hexagonal CuMg$_{5}$ (No. 189), (10-10) surface, 4.6 Å film / EAM (force field) / surface energy γ: 0.50 J/m2
monoclinic AlZnCu$_{4}$ (No. 12) / EV93 / DOS within ~0.2 eV of E$_{F}$: 0.267 states/eV per atom
monoclinic UNa$_{2}$O$_{3}$ (No. 12), (010) surface, 10.2 Å film / r2SCAN / largest atomic spin magnetic moment: 1.611 μ_B
trigonal AlGeS$_{3}$ (No. 162) / PBEsol+D3(BJ) (remark: doubtful: it includes the strain energy of another functional's geometry) / formation enthalpy: -0.80 eV/atom
tetragonal HfGeO$_{4}$ (hafnium germanate) (No. 125) / r2SCAN / a-axis lattice constant: 5.106 Å / c lattice constant: 4.689 Å
Cs4KLiFe2F12 (R-3m), Mn substituting for Fe, 1 in 4 / r2SCAN+rVV10 (remark: doubtful: it includes the strain energy of another functional's geometry) / substitution energy: -0.90 eV
CrSi2 (Fddd) / PBEsol / lowest q = 0 optical phonon frequency ν$_{opt}$ (minus sign if imaginary): 182.7 cm-1
tetragonal Bi$_{2}$MgCaRb$_{2}$ (No. 115), neutral antisite Ca on the Rb sublattice, 24-atom cell, from the pure elements / SCAN+rVV10 (remark: doubtful: it includes the strain energy of another functional's geometry) / formation energy: 0.74 eV
Zn$_{5}$Co$_{2}$La, (010) slab, about 7 Å thick (on the ordered crystal's own axes), with Ga for the outermost Zn / HSE06 / calculated band gap E$_{g}$: 0.00 eV
cubic Sn (elemental tin) (No. 205) / PBEsol / volume: 26.9 A^3/atom [experimental value: Sn (I41/amd): volume = 27.05 Å³/atom (diffraction)]
Ti₄RuCoCu₂ (P4mm), Co_Ti× (next to 1 Co, 5 Cu and 8 Ti), 32-atom host supercell, chemical potentials taken from the elemental phases / PBEsol / formation energy: 0.60 eV
monoclinic La$_{2}$NSeF (No. 12), (110) surface, 15.1 Å film / HISS / ionization energy: 5.20 eV
orthorhombic Al$_{6}$Pd$_{4}$Nb$_{3}$Hf$_{3}$ (No. 38) / r2SCAN+SOC (remark: doubtful: it includes the strain energy of another functional's geometry) / formation enthalpy: -0.41 eV/atom
tetragonal Ni$_{4}$Pd$_{3}$Co (No. 139), (100) surface, 3.7 Å film / SevenNet-l3i5 (machine-learned potential) / surface energy γ: 1.55 J/m2
rhombohedral AcNaTe$_{2}$ (No. 166), neutral Na vacancy defect, 28-atom cell, from the pure elements / MACE-MPA-0 (machine-learned potential) / formation energy: 1.89 eV
Ge2VF8 (C2/m), neutral F vacancy (next to 1 Ge and 1 V), 33-atom cell, from the pure elements / HSE06+D3(BJ) (remark: doubtful: it includes the strain energy of another functional's geometry) / formation energy: 3.64 eV